Task: estimate the r2SCAN meta-GGA result for monoclinic La4AuC in C2/c, No. 15.
Answer: mean Bader basin volume (La) 29.8 Å³, mean Bader basin volume (Au) 38.8 Å³ and mean Bader basin volume (C) 18.4 Å³

Task: estimate the r2SCAN meta-GGA result for orthorhombic La2Pd2Al in Immm, No. 71.
Answer: states at the Fermi level 0.70 per eV per atom

Q: What does r2SCAN meta-GGA give for monoclinic RbCrIO6 in C2, No. 5?
A: The distance to the next valence band of its spin is 0.23 eV.

Q: What does r2SCAN meta-GGA give for tetragonal Zr4Ru5Sn in P4/mmm, No. 123?
A: The interband ε2 (0.5 eV) is 31, the interband ε2 (0.75 eV) is 43, the interband ε2 (1 eV) is 31, the interband ε2 (1.25 eV) is 27, the interband ε2 (1.5 eV) is 27 and the interband ε2 (2 eV) is 20.

Task: estimate the r2SCAN meta-GGA result for orthorhombic SrSi in Pnma, No. 62.
Answer: nearest neighbours (Si–Si) 2.48 Å and nearest neighbours (Sr–Si) 3.26 Å

Task: estimate the r2SCAN meta-GGA result for trigonal Ni2Ir in P-3m1, No. 164.
Answer: formation energy 0.1 eV per atom

Q: What does r2SCAN meta-GGA give for hexagonal Zr5CoBi3 in P63/mcm, No. 193?
A: The electrons per atom (filled shells, Bi 6p) is 3.5 and the band centre from the Fermi level (filled shells, Bi 6p) is -3.65 eV.

Task: estimate the r²SCAN shifted to the HSE06 gap with spin–orbit coupling result for trigonal TlBiMgBr6 in P-31c, No. 163.
Answer: computed onset above band gap 0.01 eV, onset of direct absorption at 10 per μm 3.04 eV, direct absorption at 589 nm 0.00 per μm and efficiency of an ideal solar cell 0.5 μm thick by direct absorption 8.8 %

Task: estimate the r²SCAN+rVV10 result for Ba2ZnAs2 in Cmc21.
Answer: nearest neighbours (Zn–As) 2.48 Å and nearest neighbours (Ba–As) 3.26 Å

Q: What does r2SCAN meta-GGA give for tetragonal Ti4CoCu in P4/mmm, No. 123?
A: The states at the Fermi level per eV per atom of its element (Ti 3d) is 0.56, the states at the Fermi level per eV per atom of its element (Co 3d) is 0.29 and the states at the Fermi level per eV per atom of its element (Cu 3d) is 0.092.

Q: What does r2SCAN meta-GGA give for orthorhombic PtF4 in P212121, No. 19?
A: The formation energy is -1.4 eV per atom.
As measured, PtF4 (Fdd2) has a formation enthalpy of -681.2 kJ/mol, or -1.412 eV per atom (at 298 K, by solution calorimetry).

Q: What does r2SCAN meta-GGA give for Ca2VPt4Ge3 in P-4m2?
A: The states at the Fermi level is 0.48 per eV per atom.